We ran LC-ωPBE on ordered Sc₀.₅Al₀.₅N (P-4m2) (biaxially strained by +2% in the (001) plane, cell otherwise fixed) and found that its calculated band gap is 8.51 eV. When GaMgLiO₃ (Imm2) is calculated with hybrid DFT (HSE06), the calculated band gap is 5.28 eV. We ran vdW-DF2 on AgCuMo₈ (P-1) and found that its calculated band gap is 0.00 eV. We ran DFT (LDA) on V₃WZr₂ (R-3m) and found that its calculated band gap is 0.00 eV. We ran WC on YLa₃O (Pm-3m) (same cell size and shape as La₃InO) and found that its calculated band gap is 0.00 eV. When hcp aluminum (P6₃/mmc) (+0.8% uniaxial deformation along [0001]) is calculated with HISS, the calculated band gap is 0.00 eV. As measured, unstrained Al (Fm-3m) has a band gap of 0 eV (a metal, no gap). We ran B3PW91 on GeScSbSe (P3m1) and found that its calculated band gap is 1.29 eV. We ran hybrid DFT (HSE06) on CoMo₃ (Pm-3n) (same cell size and shape as Mo₃Al) and found that its calculated band gap is 0.00 eV. When B2 GaCo (Pm-3m) (+3% (111) biaxial strain) is calculated with N12-SX, the calculated band gap is 0.00 eV. We ran hybrid DFT (HSE06) on tin (Cmce) and found that its calculated band gap is 0.00 eV. Measurements on Sn (Fd-3m) find a band gap of 0 eV (at an unstated temperature). We ran PBEsol0 on AgNaS (F-43m) and found that its calculated band gap is 1.94 eV. We ran BEEF-vdW on MgPt2Al (P4/mmm) and found that its calculated band gap is 0.00 eV. When ZnMgGeS₄ (I-4) (+2.4% uniaxial deformation along [110]) is calculated with DD-r2SCANH, the calculated band gap is 4.08 eV. We ran MS2 on δ-SnAu (+1% axial strain along [0001] at fixed cross-section) and found that its calculated band gap is 0.00 eV. When unstrained SnAu (B8_1, P63/mmc) is measured, the band gap is 0 eV (a metal, no gap). When In₂GeI₄ (C2/m) (same cell size and shape as In₂SnI₄) is calculated with DFT-PBEsol, the calculated band gap is 1.35 eV. When Fe₅V₃ (R32) is calculated with PBEsol+DMFT, the calculated band gap is 0.00 eV.